Computed values

[vdW-DF2] post-perovskite calcium iridate: cell parameter a = 3.258 angstrom, b-axis lattice constant = 10.075 angstrom, lattice parameter c = 7.465 angstrom; vs measured: a = 3.145, b = 9.864, c = 7.298 Å (295 K, synchrotron powder X-ray diffraction, on the paper's own axes)
[r²SCAN+D3] cubic rubidium hexabromostannate(IV): ΔH_f = -1.41 eV per atom
[r²SCAN+D3] SrGa2S4 (Fddd): ΔH_f = -1.40 eV per atom
[PBEsol] orthorhombic stannous selenide (#62): ΔH_f = -0.44 eV per atom; vs measured: formation enthalpy -92 kJ/mol (298 K)
[HSEsol] PbF2 (Fm-3m): frequency of the highest optical mode at Γ with LO–TO splitting = 334 cm^-1, longitudinal optical phonon frequency at the Γ point = 334 cm^-1; vs measured: zone-centre LO phonon 338 cm⁻¹ (fluorite, 298 K)
[PBE] CaTaO2N (Pmc21): ΔH_f = -2.40 eV per atom
[HSE06+D3] C54-titanium disilicide: atomic volume = 13.2 Å³ per atom; vs measured: volume 14.14 Å³/atom (diffraction)
[revPBE] LaTi2Al20 (Fd-3m): atomic volume = 17.7 Å³ per atom; vs measured: volume 17.52 Å³/atom (298 K, diffraction)
[optB86b-vdW] KYbSiS₄ (#4): ΔH_f = -1.34 eV per atom
[PBEsol] rhombohedral tetraboron carbide (#166): ΔH_f = -0.03 eV per atom; vs measured: formation enthalpy -71 kJ/mol (298 K)
[revPBE] CuInTe2 (I-42d): calculated bandgap energy = 0.00 eV; vs measured: band gap 0.95 eV (chalcopyrite, 298 K)
[PBE0] CaMg₂Bi₂ (#164), r2SCAN+rVV10 optimized structure: calculated minimum direct band gap = 1.63 eV
[PBE0] antifluorite Na2Se (Fm-3m): calculated bandgap energy = 3.63 eV
[HSE06+D3] CsCl-type titanium nickelide: net spin moment = 1.00 Bohr magnetons per atom
[B3LYP] CsCl-type ScPt: atomic volume = 18.4 Å³ per atom; vs measured: volume 17.45 Å³/atom (diffraction)
[revPBE+D3] K2Hg(CN)4 (Fd-3m): atomic volume = 24.9 Å³ per atom; vs measured: volume 23.61 Å³/atom (diffraction)
[B3LYP] cubic cobaltous oxide (#225) (remark: of the electrons alone, at long wavelengths): real part of the refractive index = 2.29, birefringence δ = 0.000; vs measured: refractive index 2.33 (B1, at 589 nm)
[PBE+D3] CrB-type PrNi: cell parameter a = 3.821 angstrom, b-axis lattice constant = 10.513 angstrom, lattice parameter c = 4.309 angstrom; vs measured: a = 3.831, b = 10.543, c = 4.369 Å (diffraction, on the paper's own axes)
[rev-vdW-DF2] Heusler Co₂VGa: spin contribution to the Co magnetic moment = 0.92 Bohr magnetons, spin contribution to the V magnetic moment = 0.21 Bohr magnetons
[rVV10] C15 ZrCo2 (Fd-3m): ΔH_f = -0.34 eV per atom; vs measured: formation enthalpy -107 kJ/mol, or -0.371 eV/atom (298 K, direct synthesis calorimetry)
[vdW-DF-cx] Th3P4-type La₃S₄: effective isotropic shear modulus μ = 37.7 GPa, isotropic Young's modulus = 98.6 GPa, orientation-averaged Poisson's ratio = 0.307, C11 = 138 GPa, C12 = 58.6 GPa, C13 = 58.6 GPa
[PBEsol] PbCl2-type ThS2 (Pnma): atomic volume = 21.7 Å³ per atom; vs measured: volume 22.25 Å³/atom (diffraction)
[G₀W₀@r²SCAN] anosovite-type tritantalum pentanitride, single point on the r2SCAN geometry: calculated bandgap energy = 2.26 eV
[optB86b-vdW] TmPt2 (Fd-3m): atomic volume = 18.2 Å³ per atom; vs measured: volume 17.97 Å³/atom (diffraction)